Calculated properties

Measurements on Al2BeO4 (Pnma) find a shear modulus of 160 GPa (chrysoberyl, single crystal, 298 K, isotropic average), a Young's modulus of 446 GPa and a Poisson's ratio of 0.3. MS2 gives Al2BeO4 (space group Pnma) a polycrystalline shear modulus G of 161 GPa, an aggregate Young's modulus of 393 GPa, an isotropic Poisson ratio ν of 0.221, an elastic stiffness constant C11 of 439 GPa, an elastic stiffness constant C12 of 126 GPa and an elastic stiffness constant C13 of 110 GPa.
vdW-DF2 gives benitoite-type BaO9Si3Ti a polycrystalline shear modulus G of 55.7 GPa, an aggregate Young's modulus of 142 GPa, an isotropic Poisson ratio ν of 0.279, an elastic stiffness constant C11 of 177 GPa, an elastic stiffness constant C12 of 62.0 GPa and an elastic stiffness constant C13 of 73.5 GPa.
r²SCAN gives Ba2ZrS4 (space group I4/mmm) a formation energy from the elements of -2.2 eV per atom.
r²SCAN predicts that NaP2S6Yb (space group P-1) has an E_coh of 3.73 eV per atom.
When H3InO3 (cubic, Im-3) is measured, the formation enthalpy is -916 kJ/mol. r²SCAN predicts that H3InO3 (space group R-3) has a formation energy from the elements of -1.4 eV per atom.
Measurements on O2U (Fm-3m) find a bulk modulus of 202.1 GPa. BEEF-vdW predicts that cubic O2U has a B0 of 179 GPa.
As measured, GeSe (Pnma) has a = 10.818, b = 3.833, c = 4.388 Å (powder XRD, on the paper's own axes). PBE0 gives alpha-GeSe a lattice parameter a of 11.148 Å, a b-axis lattice constant of 3.817 Å and a unit cell dimension c of 4.552 Å.
LAK gives BaIn2La2Se7 (space group Pbam) a lattice parameter a of 12.454 Å, a b-axis lattice constant of 13.320 Å and a unit cell dimension c of 4.270 Å.